DFT results

compound & space group & case & lab value & method & remark & computed minimum direct band gap [eV] \\
\hline
TiHfGaCuO$_6$ & R3 & - & - & PBE0 & - & 3.081 \\
BaSrTi2O6 & I4mm & +4.5% uniaxial strain along [100] & BaSrTi2O6 (alloy, Pm-3m): smallest direct gap = 3.96 eV (film, optical transmittance) & LDA+U & - & 2.049 \\
HgPSe$_3$ & C2/m & -1% biaxial strain in the (001) plane & - & PBE+D3(BJ) & doubtful: the gap is so narrow that the bands may be crossed or inverted & 0.603 \\
Y3LuSi6N8O6 & Cm & - & - & HSE06 & - & 4.767 \\
ZrHfO$_4$ & P-4m2 & at 6 GPa & - & GW (G0W0@PBE) & - & 6.059 \\
GaInSb2 & P3m1 & - & Ga0.5In0.5Sb (alloy, F-43m): band gap = 0.34 eV & PBE0 & doubtful: the step to a band edge, which was taken from another method's bands, may not hold here & 0.776 \\
ScPb2TaO6 & Amm2 & - & - & HSE06 & - & 3.961 \\
Sn$_2$CdMgO$_6$ & R3 & +2% biaxial strain in the (0001) plane, other dimensions held & - & HSE06@PBE & - & 2.932 \\
MoWS$_2$Se$_2$ & P-6m2 & at 8 GPa & MoWS2Se2 (alloy, P63/mmc): optical gap = 1.74 eV (nanostructure, UV-Vis absorbance) & GFN1-xTB (tight binding) & - & 1.004 \\
YAgCs$_2$Cl$_6$ & Fm-3m & - & - & HSE06@PBE & - & 5.949 \\
NaOH & P4/nmm & - & - & PBE & - & 2.950 \\
HfSiO$_4$ & I-4m2 & on the lattice of HfTiO4 & - & PBEsol & - & 3.894 \\
Tl$_2$O & - & nanosheet, +1.5% biaxial strain in its plane & - & PBE+SOC & - & 1.013 \\
SnGeSiN$_4$ & Pm & -2% biaxial strain in the (001) plane & - & HSE06@PBE & - & 2.918 \\
rutile TiO$_2$ & P4$_2$/mnm & - & smallest direct gap = 3.2 eV (rutile) & revPBE & - & 1.861 \\
HfZrTi2O8 & C222 & -1% biaxial strain in the (100) plane & - & GLLB-SC & - & 4.365 \\
Sc$_2$O$_2$Te & I4/mmm & on the lattice of Sc2O2Se & - & r2SCAN & - & 2.087 \\
GaAs & F-43m & on the lattice of GaP & unstrained GaAs (cubic, F-43m): band gap = 1.4 eV (298 K) & PBEsol+SOC & - & 1.020 \\
PbTiSr$_2$O$_6$ & P4/mmm & - & - & HSE06 & - & 1.881 \\
In$_2$Cs$_2$Br$_3$F$_3$ & R3m & +3.6% biaxial strain in the (0001) plane & - & r2SCAN+D3(BJ) & - & 3.317 \\
Sc2ZnSnO6 & P-6m2 & - & - & HSE06 & - & 1.843 \\
Pb4Sn2P2O13 & Imm2 & - & - & HSE06@PBE & - & 2.905 \\
Zn$_6$S$_2$Se$_3$Te & Cm & -2.4% uniaxial strain along [010] & - & PBEsol & - & 0.903 \\
ZrSSe & - & nanosheet & - & PBE & - & 1.262 \\
spherocobaltite (CoCO$_3$) & - & - & - & optB88-vdW & - & 0.386 \\
Ta$_3$SbO$_{10}$ & Pmm2 & - & - & HSE06@PBE & - & 3.813 \\
Al2AsSb & P3m1 & - & - & r2SCAN & - & 0.753 \\
Zr2GeSiO8 & P3 & - & - & LDA & - & 4.570 \\
B$_2$NP & Pmm2 & at 1 GPa & - & HSE06@PBE & - & 2.227 \\
vacancy-ordered double perovskite SnRb$_2$Br$_6$ & - & -0.75% biaxial strain in the (001) plane & - & GLLB-SC & - & 2.726 \\
CaHgS₄Zn₂ & P3m1, No. 156 & - & - & HSE06@PBE & - & 1.860 \\
AlGaAs$_2$ & P3m1 & - & - & PBEsol+D3 & - & 0.952 \\